Computed values

r2SCAN meta-GGA run on NaLiSc₂Te₄ (sodium lithium scandium telluride) in I4̄ (remark: without LO-TO splitting) finished: highest phonon wavenumber at q = 0 (without LO–TO splitting) = 257 cm⁻¹
HSE06 hybrid DFT run on pyrite-type SnO2 in Pa-3, +1% uniaxial strain along [111], other dimensions held (remark: without LO-TO splitting) finished: highest phonon wavenumber at q = 0 (without LO–TO splitting) = 661 cm⁻¹; vs measured: unstrained SnO2 (rutile (cassiterite), P42/mnm): highest zone-centre phonon = 773 cm⁻¹ (Raman)
r2SCAN meta-GGA run on Zr₈Pd intermetallic in I4/mmm (remark: without LO-TO splitting) finished: highest phonon wavenumber at q = 0 (without LO–TO splitting) = 188 cm⁻¹
MACE-MPA-0 (machine-learned potential) run on Rb₂CuAuC₄ (rubidium copper gold carbide) in Pmmm, pressurized to 0.5 GPa (remark: without LO-TO splitting) finished: highest phonon wavenumber at q = 0 (without LO–TO splitting) = 2005 cm⁻¹
PET-OMAD-S+D3(BJ) (machine-learned potential) run on YLu₂F₃Br₆ in C2/m, +1% axial strain in the [001] direction (remark: without LO-TO splitting) finished: highest phonon wavenumber at q = 0 (without LO–TO splitting) = 480 cm⁻¹
MACE-MPA-0 (machine-learned potential) run on CdRhNiHg in F-43m, on the lattice of CdRhNiIn (remark: without LO-TO splitting) finished: highest phonon wavenumber at q = 0 (without LO–TO splitting) = 167 cm⁻¹
r2SCAN meta-GGA run on AuAlS₂ (gold aluminum sulfide) in C2/c, under biaxial strain of +1.5% in the (001) plane, other dimensions fixed (remark: without LO-TO splitting) finished: highest phonon wavenumber at q = 0 (without LO–TO splitting) = 440 cm⁻¹
r2SCAN+D3(BJ) run on Cr2CP2 in C2/m, on the lattice of V2CP2 (remark: without LO-TO splitting) finished: highest phonon wavenumber at q = 0 (without LO–TO splitting) = 644 cm⁻¹
HISS+SOC run on CsMgAgS2 in Cmme (remark: without LO-TO splitting) finished: highest phonon wavenumber at q = 0 (without LO–TO splitting) = 390 cm⁻¹
r2SCAN meta-GGA run on GaNbO₄ (gallium niobium oxide) in Cmcm (remark: without LO-TO splitting) finished: highest phonon wavenumber at q = 0 (without LO–TO splitting) = 916 cm⁻¹
DFT-LDA run on AuSb (gold antimonide) in Cmcm (remark: without LO-TO splitting) finished: highest phonon wavenumber at q = 0 (without LO–TO splitting) = 170 cm⁻¹
HSE06 hybrid DFT run on ScNbCo4 in F-43m, +2% biaxial strain in the (110) plane, other dimensions held (remark: without LO-TO splitting) finished: highest phonon wavenumber at q = 0 (without LO–TO splitting) = 321 cm⁻¹